First-principles data

orthorhombic C1 Li1 (space group #71), point defect Ca(Li), (001)-oriented, in-plane biaxial strain of -1%, 1 of 32 sites doped by DFT-PBE => a 3.592 angstrom, b-axis length 4.782 angstrom, c-axis lattice parameter 5.485 angstrom, average bond length at the dopant site (7 nearest neighbors) 2.532 angstrom, change in average atomic volume 1.816 %
orthorhombic Pt1 Si2 Ti1 (space group #31), point defect Ta(Ti), dopant: Ta, 25% by DFT-PBE => a 3.557 angstrom, b-axis length 5.549 angstrom, c-axis lattice parameter 6.350 angstrom, average bond length at the dopant site (10 nearest neighbors) 2.742 angstrom, change in average atomic volume 0.911 %
rhombohedral LaGaO3 by DFT-PBEsol => a 5.528 angstrom, c-axis lattice parameter 13.28 angstrom; vs measured: a = 5.543, c = 13.433 Å (diffraction)
orthorhombic Hf1 Si2 (space group #70), point defect Ta(Hf), substituted fraction x = 1/12 by DFT-PBE => a 5.039 angstrom, b-axis length 8.596 angstrom, c-axis lattice parameter 8.889 angstrom, average bond length at the dopant site (14 nearest neighbors) 2.938 angstrom, change in average atomic volume -0.910 %
tetragonal Hf1 Ni2 Si2 (space group #139) by DFT-PBEsol => a 3.711 angstrom, c-axis lattice parameter 9.611 angstrom
orthorhombic Mo5 Ta1 (space group #65), point defect Pb(Mo) (next to 4 Mo and 4 Ta), dopant: Pb, 5% by DFT (r2SCAN) => a 4.537 angstrom, b-axis length 13.54 angstrom, c-axis lattice parameter 3.190 angstrom, average bond length at the dopant site (8 nearest neighbors) 2.862 angstrom, change in average atomic volume 1.899 %
rhombohedral Pb2 S1 Te1 (space group #166), point defect Se(S), -1.5% biaxial strain in the (0001) plane (cubic {111}), 25% Se substitution by DFT-PBE => a 4.371 angstrom, c-axis lattice parameter 22.32 angstrom, average bond length at the dopant site (6 nearest neighbors) 3.071 angstrom, change in average atomic volume 0.877 %
tetragonal Ge1 Si1 W1 (space group #107), point defect Nb(W), substituted fraction x = 1/9 by DFT-PBEsol => a 3.262 angstrom, c-axis lattice parameter 8.044 angstrom, average bond length at the dopant site (10 nearest neighbors) 2.675 angstrom, change in average atomic volume 0.712 %
trigonal Ca1 Li1 P1 (space group #157) by DFT (r2SCAN) => a 6.986 angstrom, c-axis lattice parameter 4.140 angstrom
hexagonal Cu3 Sn1 (space group #194) by DFT-PBEsol => a 5.478 angstrom, c-axis lattice parameter 4.256 angstrom
hexagonal Lu4 P2 S3 (space group #187) by DFT-PBE => a 8.060 angstrom, c-axis lattice parameter 3.736 angstrom
TaMoN (space group P4/nmm) by DFT-PBE => a 3.094 angstrom, c-axis lattice parameter 7.842 angstrom, density ρ 12.87 g cm⁻³, ⟨dNN⟩ 2.194 angstrom, shortest interatomic contact 2.185 angstrom; vs measured: a = 3.081, c = 7.8 Å (Z phase, filled θ-CuTi type)
trigonal Ni2 Pt1 Si6 (space group #164) by DFT-PBE => a 3.941 angstrom, c-axis lattice parameter 9.698 angstrom, density ρ 6.123 g cm⁻³, ⟨dNN⟩ 2.363 angstrom, shortest interatomic contact 2.326 angstrom
monoclinic Mo1 Se4 Sn1 (space group #11) by PBE+D3(BJ) => a 6.290 angstrom, b-axis length 3.580 angstrom, c-axis lattice parameter 12.20 angstrom, density ρ 6.505 g cm⁻³, ⟨dNN⟩ 2.615 angstrom, conventional-cell β 99.48 deg
tetragonal Ba2 Fe1 Nb1 O6 (space group #123) by DFT-PBEsol (remark: not the ground state) => a 3.985 angstrom, c-axis lattice parameter 8.204 angstrom
hexagonal Ge1 Sn1 (space group #186), point defect P(Ge), substituted fraction x = 1/18 by DFT (r2SCAN) => a 4.323 angstrom, c-axis lattice parameter 7.103 angstrom, average bond length at the dopant site (4 nearest neighbors) 2.634 angstrom, change in average atomic volume -0.096 %
clausthalite (PbSe) by DFT-PBEsol => a 6.109 angstrom; vs measured: a = 6.15 Å (300 K)
hexagonal As1 B1 (space group #187), point defect Ge(As) (site 1 of 2), dopant: Ge, 5.56% by rev-vdW-DF2 => a 3.394 angstrom, c-axis lattice parameter 7.309 angstrom, average bond length at the dopant site (3 nearest neighbors) 1.973 angstrom, change in average atomic volume -0.572 %
BaTiO3 (space group Amm2), V substituting for Ti, 1 in 6 by DFT-PBE => a 3.993 angstrom, b-axis length 5.785 angstrom, c-axis lattice parameter 5.817 angstrom, average bond length at the dopant site (4 nearest neighbors) 1.915 angstrom, change in average atomic volume -0.864 %
CuPt-ordered InGaSb2 (space group R3m) by DFT-PBEsol => a 4.468 angstrom, c-axis lattice parameter 21.94 angstrom, density ρ 5.623 g cm⁻³, ⟨dNN⟩ 2.695 angstrom, shortest interatomic contact 2.647 angstrom
monoclinic Hf3 N4 O6 Zr3 (space group #8), point defect C(N) (site 4 of 4), substituted fraction x = 1/8 by DFT-PBE => a 10.61 angstrom, b-axis length 4.083 angstrom, c-axis lattice parameter 10.65 angstrom, average bond length at the dopant site (4 nearest neighbors) 2.183 angstrom, change in average atomic volume 0.620 %
PdTeSe (space group P3m1) by DFT (LDA) => a 3.876 angstrom, c-axis lattice parameter 4.846 angstrom
Hf2SSeTe2 (space group P3m1) by PBE+D3(BJ) => a 3.769 angstrom, c-axis lattice parameter 12.61 angstrom
BiTaN2S (space group P-6m2) by DFT (r2SCAN) => a 3.589 angstrom, c-axis lattice parameter 14.01 angstrom
CrB-type CaSi (space group Cmcm) by DFT-PBEsol => a 4.480 angstrom, b-axis length 10.65 angstrom, c-axis lattice parameter 3.867 angstrom; vs measured: a = 4.59, b = 10.795, c = 3.91 Å (diffraction, on the paper's own axes)
monoclinic Ni1 Pt1 (space group #12) by DFT-PBE => a 8.903 angstrom, b-axis length 2.725 angstrom, c-axis lattice parameter 4.530 angstrom, density ρ 15.67 g cm⁻³, ⟨dNN⟩ 2.600 angstrom, conventional-cell β 101.8 deg
rhombohedral Al2 In2 N5 Sc1 (space group #160), point defect Cd(Al) (site 1 of 2), dopant: Cd, 25% by DFT-PBEsol => a 3.361 angstrom, c-axis lattice parameter 42.12 angstrom, average bond length at the dopant site (4 nearest neighbors) 2.191 angstrom, change in average atomic volume 4.189 %
tetragonal Cu1 La1 O1 Se1 (space group #129) by DFT (r2SCAN) => a 4.055 angstrom, c-axis lattice parameter 8.814 angstrom; vs measured: a = 4.067, c = 8.797 Å (powder, X-ray diffraction)
monoclinic Hg3 Se2 Te2 Zn1 (space group #8) by DFT-PBEsol => a 14.60 angstrom, b-axis length 4.373 angstrom, c-axis lattice parameter 7.591 angstrom, density ρ 7.521 g cm⁻³, ⟨dNN⟩ 2.610 angstrom, conventional-cell β 100.2 deg
trigonal As1 Ga3 P1 Sb1 (space group #156) by DFT-PBEsol => a 4.059 angstrom, c-axis lattice parameter 9.969 angstrom
orthorhombic C1 N1 Nb2 (space group #44) by DFT-PBE => a 3.007 angstrom, b-axis length 5.735 angstrom, c-axis lattice parameter 5.209 angstrom
Ti5CN4 (space group R-3m), Zr substituting for Ti (site 1 of 3), 6.67% Zr by DFT-PBEsol => a 3.007 angstrom, c-axis lattice parameter 36.83 angstrom, average bond length at the dopant site (6 nearest neighbors) 2.185 angstrom, change in average atomic volume 1.967 %